Calculated properties

Formula, Space group, Case, Method, Computed smallest direct gap [eV], measured
PbS2O5, P21/c, on the lattice of PbSe2O5, PBE+rVV10L, 3.708, -
rhombohedral AsI3, R-3, under 4 GPa pressure, GW (G0W0 from PBE), 2.499, -
orthorhombic AuCsTe, Pmma, -3.6% (001) biaxial strain, HSE06@PBE, 1.722, -
rhombohedral KLiNb2O6, R3, -, HSE06@PBE, 4.497, -
N4O3Si3Y2 melilite, -, -, HSE06@PBE, 4.846, -
orthorhombic Ge3Si2Sn, Imm2, -, GW (G0W0 from PBEsol), 0.971, -
orthorhombic Br3Cs2Ge2I3, Pmmm, -, HSE06@PBE, 1.117, -
monoclinic Cl3Y2, C2/m, +2.4% (001) biaxial strain, HSE06@PBE, 1.365, "Cl3Y2 (C2/m): optical gap = 1.14 eV (at room temperature, from optical reflectance, on a pressed powder)"
monoclinic ordered Sn0.5Ge0.5Te, Cm, -, GGA-PBEsol, 0.203, -
ordered W0.5Mo0.5S2, -, "2D sheet, strained +0.5% along both in-plane axes", LDA, 1.822, -
Na2TaNbO6, R3, -, HSE06@PBE, 4.507, -
cubic AgO3Ta, -, "(001)-plane biaxial strain: -3%, cell clamped out of plane", LDA, 1.950, -